GGA-PBEsol predicts that BiSb3SeTe5 (space group R3m, #160) has a calculated smallest direct gap of 0.147 eV.
r²SCAN gives full-Heusler TiFe2Ge (space group Fm-3m) a density of 8.177 g/cm³, a mean distance to the nearest neighbour of 2.483 Å, a lattice constant a of 5.735 Å and a mean distance from the Fe site to its 8 nearest neighbours of 2.483 Å.
GGA-PBEsol predicts that Sc3AgGa5 (space group P-62m, #189) has a density of states within about 0.2 eV of the Fermi level of 0.434 states/eV per atom.
rVV10 gives In2BNP2 (space group Cm, #8) a density of states within about 0.2 eV of the Fermi level of 0.058 states/eV per atom.
r2SCAN+D3(BJ) gives Rb3WO3F3 (space group R3) (remark: doubtful: it includes the strain energy of another functional's geometry) an energy of formation of -2.77 eV per atom.
GGA-PBEsol gives Co2MnSb (space group Fm-3m, #225) (on the lattice of Co2MnGa) a net moment of 1.29 μB per atom.
PET-OMat-S+D3(BJ) (machine-learned potential) predicts that Ga4AlPAs4 (space group R3m, #160) (-2.25% biaxial strain in the (0001) plane, other dimensions held) has a lowest optical phonon at the zone centre (negative if imaginary) of 40.12 cm⁻¹.
PET-OMat-S (machine-learned potential) predicts that Mg2SiO4 (space group P-3m1, #164) (+2.4% uniaxial strain along [11-20]) has a volume of 10.9 Å³ per atom. When unstrained Mg2SiO4 (Pnma) is measured, the volume is 10.37 Å³/atom (295 K, diffraction).